First-principles data

According to hybrid DFT (HSE06), MgCdS2 [P-4m2] has a computed direct gap Eg^dir of 3.16 eV and a computed SOC-corrected band gap of 3.14 eV.
At the hybrid DFT (HSE06) level, Bi4Te3Se3 [R3m] shows a computed direct gap Eg^dir of 0.63 eV.
According to hybrid DFT (HSE06), NaCaNd3GeS4 [Cm] (remark: 4f levels left out) has a computed direct gap Eg^dir of 0.57 eV and a computed SOC-corrected band gap of 0.52 eV.
According to hybrid DFT (HSE06), CuV2O6 [I-42d] has a computed direct gap Eg^dir of 3.63 eV, a ρ_calc of 3.33 g/cm³ and a formation energy with respect to competing phases of 26 meV per atom.
According to hybrid DFT (HSE06), Be2B2O5 [P2_1] has a computed direct gap Eg^dir of 10.45 eV, a ρ_calc of 3.13 g/cm³ and a formation energy with respect to competing phases of 32 meV per atom.
At the hybrid DFT (HSE06) level, Sr2C3 [C2/m] shows a computed direct gap Eg^dir of 1.71 eV and a computed SOC-corrected band gap of 1.63 eV.
According to hybrid DFT (HSE06), HfZrF8 [C2] has a computed direct gap Eg^dir of 7.42 eV.
According to r2SCAN+rVV10, Ge2P2S6 [R-3] has a computed direct gap Eg^dir of 1.96 eV.
According to hybrid DFT (HSE06), GaPO4 [Pna2_1] has a computed direct gap Eg^dir of 6.74 eV, a ρ_calc of 2.62 g/cm³ and a formation energy with respect to competing phases of 11 meV per atom. Experimentally, GaPO4 (P3121) has a band gap of 7.1 eV. Experimentally, GaPO4 (trigonal, P3121) has a density of 3.567 g/cm³.
According to hybrid DFT (HSE06), SrSiO3 [Cmcm] has a computed direct gap Eg^dir of 6.44 eV.
At the r2SCAN+rVV10 level, NbVO2F6 [Amm2] shows a computed direct gap Eg^dir of 2.82 eV.
At the hybrid DFT (HSE06) level, PtHf7V8W4O48 [P1] shows a computed direct gap Eg^dir of 3.83 eV.